We ran r²SCAN on Sn4SSe2Te (Cmmm) and found that its volume per atom is 27.7 Å^3/atom.
When GaAlN2 (P-4m2) is calculated with GGA-PBEsol, the volume per atom is 10.9 Å^3/atom.
We ran GGA-PBEsol on Cd3N2 (P63/mmc) and found that its volume per atom is 16.0 Å^3/atom.
When KNaCa2F2Br4 (Amm2) is calculated with r²SCAN, the volume per atom is 27.4 Å^3/atom.
We ran SevenNet-0 (machine-learned potential) on Sn7STe6 (R-3m) and found that its volume per atom is 31.7 Å^3/atom.
We ran r²SCAN on CaSr3S4 (P4/mmm) (-1.5% biaxial strain in the (100) plane) and found that its volume per atom is 26.0 Å^3/atom.
When Ir2PtNiAl2 (P4mm) is calculated with GGA-PBEsol, the volume per atom is 13.2 Å^3/atom.
We ran DFT-LDA on MgZn5CdO7 (Cm) and found that its volume per atom is 11.9 Å^3/atom.
When MgO (F-43m) is calculated with GGA-PBEsol, the volume per atom is 12.0 Å^3/atom. Experimentally, MgO (Fm-3m) has a volume of 9.34 Å³/atom (diffraction).
We ran r2SCAN+rVV10 on Ni2Co3Pd (P-6m2) and found that its volume per atom is 11.4 Å^3/atom.
When SrGeF6 (Fm-3m) is calculated with HSE, the volume per atom is 18.7 Å^3/atom.
When SiSn (P3m1) ((10-10) in-plane biaxial strain of +2.4%) is calculated with SevenNet-0 (machine-learned potential), the volume per atom is 27.6 Å^3/atom.
We ran PBEsol+D3 on LaAgOSe (P4/nmm) and found that its volume per atom is 18.9 Å^3/atom.
We ran r²SCAN on CsRb2ReO4 (I-4) ((001) in-plane biaxial strain of +2.4%) and found that its volume per atom is 22.3 Å^3/atom.
When AlNb2W3 (P2/m) is calculated with SG4, the volume per atom is 16.1 Å^3/atom.
We ran HISS on Cr3Si-type V3Pt (ε_[110] = -0.75%, uniaxial) and found that its volume per atom is 13.4 Å^3/atom. When unstrained V3Pt (Pm-3n) is measured, the volume is 13.89 Å³/atom (diffraction).